First-principles data

formula & space group & method & bulk modulus [GPa] & measured \\
\hline
cubic GaV$_4$S$_8$ & F$\bar{4}$3m, #216 & r2SCAN0 & 65 & bulk modulus = 116.3 GPa (single crystal, 295 K, single-crystal synchrotron X-ray diffraction in a diamond anvil cell) \\
orthorhombic nickel orthovanadate & Cmce, #64 & AM05 & 144 & bulk modulus = 143 GPa (powder, high-pressure X-ray diffraction to 7.6 GPa) \\
chalcopyrite cadmium germanium arsenide & I$\bar{4}$2d, #122 & vdW-DF-cx & 59 & bulk modulus = 69.9 GPa (from the measured elastic constants of Hailing et al. 1982) \\
tetragonal zinc fluoride & - & r2SCAN, Reuss's bound at 300 K & 110 & bulk modulus = 105 GPa \\